Computed values

* monoclinic C1 Si7 in #6: PET-OMat-S (machine-learned potential) incompressibility 99 GPa
* ScLuO3 in P3m1: DFT-PBEsol hole effective mass (harmonic mean over directions) 0.838 m_0
* HfZr3O8 in Cmmm, at 6 GPa: DFT-PBEsol unit-cell edge length a 7.097 angstrom, cell length b 10.04 angstrom, lattice parameter c 3.548 angstrom, crystal density 7.623 g cm⁻³, nearest-neighbor distance averaged over all atoms 2.166 angstrom, shortest bond length from Zr to its first coordination sphere 2.171 angstrom
* SnPbI4 in P2/m: DFT (LDA) effective mass of electrons 0.30 m_0
* monoclinic Cd5 S5 Se1 Zn1 in #3, uniaxially strained by -3% along [001]: HSE06@PBE computed smallest direct gap 1.938 eV
* tetragonal O6 Pb1 Sr2 Zr1 in #99: SevenNet-0 (machine-learned potential) θ_D^el 324.6 K
* tetragonal Ag2 Na1 P1 S4 in #121: SevenNet-l3i5 (machine-learned potential) incompressibility 38 GPa
* AlB2-type ZrB2 in P6/mmm: PET-MAD-S 1.6 (machine-learned potential) lowest zone-centre optic mode frequency (negative when imaginary) 422.1 cm^-1
* GaSc3N4 in P-6m2: PET-MAD-S 1.6+D3(BJ) (machine-learned potential) formation energy per atom -1.70 eV per atom
* orthorhombic Al1 Cs1 S1 Te1 in #25: DFT (r2SCAN) crystal density 3.718 g cm⁻³, nearest-neighbor distance averaged over all atoms 2.664 angstrom, unit-cell edge length a 3.925 angstrom, cell length b 4.290 angstrom, lattice parameter c 8.477 angstrom, mean distance d_avg of the 4 nearest atoms from the Cs site 3.518 angstrom
* hexagonal tungsten disulphide (WS2) in #194, uniaxially strained by +2% along [11-20]: GFN1-xTB (tight binding) (remark: without LO-TO splitting) maximum zone-center phonon frequency (no LO-TO splitting) 445 cm^-1 [measured: unstrained WS2 (P63/mmc): highest zone-centre phonon = 438.3 cm⁻¹ (powder, 300 K, infrared reflectance)]
* GeSi2 in P-3m1: DFT-PBE hole effective mass (harmonic mean over directions) 0.180 m_0
* Cr6Ni16Ge7 in I-42m: DFT-PBE V/N 12.5 Å³ per atom
* hexagonal Mo1 Te4 W1 in #187, -0.75% (0001) biaxial strain: PBE0@PBE computed smallest direct gap 2.098 eV
* InAlAsBi in Pmm2: PBE+D3(BJ) lowest zone-centre optic mode frequency (negative when imaginary) 45.81 cm^-1
* orthorhombic Mo1 O6 W1 in #38, under 1.5 GPa: DFT-PBE longest center-to-vertex distance in the O coordination polyhedron 1.904 angstrom, relative change in volume ΔV/V_0 -1.295 %
* MoAg in P-6m2, on the lattice of CoAg: DFT-PBEsol nearest-neighbor distance averaged over all atoms 2.669 angstrom, mean distance d_avg of the 12 nearest atoms from the Mo site 2.692 angstrom
* orthorhombic Al1 As1 Ga1 Sb1 in #25: DFT-PBEsol (remark: doubtful: it includes the strain energy of another functional's geometry) formation energy per atom -0.21 eV per atom
* rock-salt hafnium mononitride: optB88-vdW C44 121.0 GPa, ν (Hill average) 0.256, v_L (polycrystal) 5.936 km s⁻¹, transverse acoustic velocity v_T in polycrystalline form 3.397 km s⁻¹, θ_D^el 496.6 K [measured: C44 = 150 GPa (rock salt), Poisson's ratio = 0.25 (cubic), Debye temperature = 291 K (NaCl type, 298 K, diffraction, X-ray Debye-Waller factors)]
* orthorhombic Co1 F6 Pb2 in #64: DFT (r2SCAN) net magnetization 0.33 μ_B/atom
* MgTaNbO6 in P-421m: DFT (r2SCAN) hole effective mass (harmonic mean over directions) 1.969 m_0
* monoclinic Cd4 Se3 Te1 in #8: bond-order (force field) V/N 29.0 Å³ per atom
* ZrSnP2I2 in Pm: DFT (r2SCAN) (remark: doubtful: it includes the strain energy of another functional's geometry) formation energy per atom -0.50 eV per atom
* monoclinic As1 Ga1 N4 Y2 in #6: DFT-PBEsol effective mass of electrons 2.59 m_0
* tetragonal copper indium diselenide (CuInSe2) in #115, +2% equibiaxial strain in (001), other strain components zero: DFT-PBEsol (remark: without LO-TO splitting) maximum zone-center phonon frequency (no LO-TO splitting) 194 cm^-1 [measured: unstrained CuInSe2 (I-42d): highest zone-centre phonon = 212 cm⁻¹ (unpolarised far-infrared reflectivity)]
* orthorhombic Ge1 O4 Si1 in #65, fixed SnSiO4 cell: DFT-PBEsol lowest zone-centre optic mode frequency (negative when imaginary) 166.4 cm^-1
* monoclinic Ge1 Sb2 Se1 Te3 in #8, -2% (010) biaxial strain: HSE06@PBE (remark: doubtful: the gap is so narrow that the bands may be crossed or inverted) computed smallest direct gap 0.153 eV
* MoReS3Se in P3m1, +3.6% biaxial strain in the (0001) plane: PBE+D3(BJ) V/N 18.6 Å³ per atom
* hexagonal S4 Sn1 W1 in #187: PBE+D3(BJ) formation energy per atom -0.48 eV per atom
* hexagonal Cr1 Ga1 Hg4 O7 in #194: PBE+U unit-cell edge length a 3.397 angstrom, lattice parameter c 38.55 angstrom
* calcite-type nickel(II) carbonate: PBE0 (remark: not the ground state) computed band gap 5.55 eV
* trigonal Mo1 N2 W1 in #156: DFT-PBE (remark: doubtful) average Fermi velocity 3.508 10⁵ m/s